Simulation summary

Calculations on Br6CsPb2Rb [P4/mmm] (same cell size and shape as CsRbPb2Cl6) with PBE+D3(BJ) yield a computed band gap of 0.85 eV.
With HSE06@PBE, we obtain for CdGa4O8Zn [F-43m] (at p = 10 GPa) a computed band gap of 3.94 eV.
Calculations on O6V2Zn [C2] (at p = 20 GPa) with DFT (r2SCAN) yield a computed band gap of 2.24 eV. In the lab, O6V2Zn (C2) shows an optical gap of 2.09 eV (from a Tauc plot for an indirect gap, at an unstated temperature, by diffuse reflectance, on a powder).
With hybrid DFT (HSE06), we obtain for half-Heusler BiLuNi (remark: doubtful: the run may have ended in a false, metastable or unconverged electronic or spin state) a computed band gap of 0.27 eV.
With AM05, we obtain for Ge2IrTi [Pmn21] a computed band gap of 0.00 eV.
With RPBE, we obtain for O4TaTi [P-4m2] (at p = 4 GPa) a computed band gap of 0.00 eV.
Calculations on CdZrO2Se [P4/mmm] (on the lattice of CdTiO2Se) with DFT (PBE) yield a computed band gap of 0.00 eV.
With DFT (PBE), we obtain for C2La3Tl2V3 [P-4m2] (same cell size and shape as Sc3V3Tl2C2) (remark: doubtful) a computed band gap of 0.00 eV.
With DFT (r2SCAN), we obtain for MgO6Sn2Zn [R3] (at p = 8 GPa) a computed band gap of 2.83 eV.
Calculations on AgAuBi2Cd2 [R3m] ((0001) plane strained biaxially by -1%) with WC yield a computed band gap of 0.00 eV.
With DFT-LDA, we obtain for Hg3SeTe2 [P3m1] (uniaxial ε_[0001] = -3.6%, ε⊥ = 0) a computed band gap of 0.00 eV.
Calculations on SSe3Zr2 [Cm] with HSE06@PBE yield a computed band gap of 0.90 eV.
With DFT (PBEsol), we obtain for L12 GaPt3 (uniaxial ε_[111] = +1.5%, ε⊥ = 0) a computed band gap of 0.00 eV.
Calculations on BiClTe [P63mc] with HSE06@PBE yield a computed band gap of 1.70 eV. Measurements on BiClTe (P63mc) find a band gap of 0.77 eV (an absorption edge that doping may raise slightly, at 5 K, by infrared transmission, on thin flakes).
Calculations on Ga2S2Te [I4/mmm] with LAK yield a computed band gap of 0.00 eV.
Calculations on GeSi7 [Pm] (uniaxial ε_[001] = +2.4%, ε⊥ = 0) with AM05 (remark: doubtful: the gap is so narrow that the bands may be crossed or inverted) yield a computed band gap of 0.08 eV.